{"compound": "GaB3SbN3", "space_group": "#160", "method": "DFT-PBEsol", "theoretical smallest direct gap [eV]": 2.930}
{"compound": "HgP2", "space_group": "#96", "method": "PBEsol+D3", "theoretical band gap [eV]": 1.17}
{"compound": "PtZrS4", "space_group": "#10", "method": "PET-OMAD-S+D3(BJ) (machine-learned potential)", "lowest optical phonon at the zone centre (negative if imaginary) [cm⁻¹]": -92.96}
{"compound": "face-centered cubic Rh", "system": "P = 2.5 GPa", "method": "CHGNet 0.3.0 (machine-learned potential)", "volume [Å³/atom]": 14.1, "expt.": "Rh (Fm-3m) at ambient pressure: volume = 13.75 Å³/atom (diffraction)"}